Calculated properties

According to r2SCAN+rVV10, Sm16Zn7AlSb32 (I-42m) has a shear modulus of 35 GPa and a Young's modulus of 90 GPa. At the r2SCAN level, LiRh (Pm-3m) shows a shear modulus of 24 GPa and a Young's modulus of 68 GPa. According to r2SCAN, Mg16CdAl12 (I-43m) has a shear modulus of 30 GPa and a Young's modulus of 76 GPa. At the r2SCAN level, Ba4NiRe2O12 (R3m) shows a shear modulus of 43 GPa and a Young's modulus of 113 GPa. At the r2SCAN+rVV10 level, neodymium antimonide (Fm-3m) shows a shear modulus of 37 GPa and a Young's modulus of 93 GPa. At the r2SCAN+U+rVV10 level, ditungsten pentoxide (P2/m) shows a shear modulus of 79 GPa and a Young's modulus of 211 GPa. At the PBEsol level, V7Ga (I4/mmm) shows a shear modulus of 43 GPa and a Young's modulus of 121 GPa. According to r2SCAN, SmZrF7 (P2_1) has a shear modulus of 30 GPa and a Young's modulus of 74 GPa. At the r2SCAN+rVV10 level, C4N6 (Cmce) shows a shear modulus of 6 GPa and a Young's modulus of 16 GPa. According to r2SCAN, SrGa2As2 (P63/mmc) has a shear modulus of 43 GPa and a Young's modulus of 103 GPa. At the r2SCAN level, Th6Mn23-type Y6Fe23 (Fm-3m) shows a shear modulus of 66 GPa and a Young's modulus of 167 GPa. At the r2SCAN level, LaWN3 (R3c) shows a shear modulus of 57 GPa and a Young's modulus of 155 GPa. At the r2SCAN level, K2HgO2 (I4/mmm) shows a shear modulus of 16 GPa and a Young's modulus of 41 GPa. At the r2SCAN level, Zr2Cu2In (P4_2/mnm) shows a shear modulus of 65 GPa and a Young's modulus of 165 GPa. According to r2SCAN, Zr3AsN (Cmcm) has a shear modulus of 95 GPa and a Young's modulus of 240 GPa. At the r2SCAN level, ZrMn6AlSn5 (P-6m2) shows a shear modulus of 58 GPa and a Young's modulus of 138 GPa. At the r2SCAN level, SrGe4O9 (P321) shows a shear modulus of 44 GPa and a Young's modulus of 114 GPa. At the r2SCAN+U level, MgAl2O4 spinel (Fd-3m) shows a shear modulus of 107 GPa and a Young's modulus of 272 GPa. Measurements on it find a shear modulus of 106 GPa (294 K, impulse excitation of vibration) and a Young's modulus of 238 GPa (ceramic). According to r2SCAN, Ti3Ni4Si4 (Immm) has a shear modulus of 114 GPa and a Young's modulus of 284 GPa. According to r2SCAN, ordered NbW0.5Mo0.5 (Fm-3m) has a shear modulus of 78 GPa and a Young's modulus of 210 GPa. At the r2SCAN level, Pr2Co15Al2 (R-3m) shows a shear modulus of 52 GPa and a Young's modulus of 140 GPa. At the r2SCAN level, Sn5SbTe4 (I4/mmm) shows a shear modulus of 24 GPa and a Young's modulus of 62 GPa. According to r2SCAN, Ba2InBi3 (Pnma) has a shear modulus of 11 GPa and a Young's modulus of 28 GPa. At the r2SCAN+rVV10 level, CuScSe2 (C2/m) shows a shear modulus of 35 GPa and a Young's modulus of 88 GPa. According to r2SCAN, ScHf3N2 (P63/mmc) has a shear modulus of 111 GPa and a Young's modulus of 270 GPa. According to r2SCAN+rVV10, NiSi3P4 (I-42m) has a shear modulus of 70 GPa and a Young's modulus of 176 GPa. According to r2SCAN, NdHoZr2O7 (Imma) has a shear modulus of 96 GPa and a Young's modulus of 245 GPa. At the r2SCAN level, HoTiGe (P4/nmm) shows a shear modulus of 61 GPa and a Young's modulus of 151 GPa. According to r2SCAN+U, Sr7Cu8FeO16 (Fmm2) has a shear modulus of 63 GPa and a Young's modulus of 158 GPa. According to r2SCAN+rVV10, Ba2AlTe4 (P21/m) has a shear modulus of 16 GPa and a Young's modulus of 40 GPa. At the r2SCAN level, Ba2CaOsO6 (Fm-3m) shows a shear modulus of 61 GPa and a Young's modulus of 158 GPa. At the r2SCAN level, FeCo6Al5 (P-3m1) shows a shear modulus of 110 GPa and a Young's modulus of 277 GPa.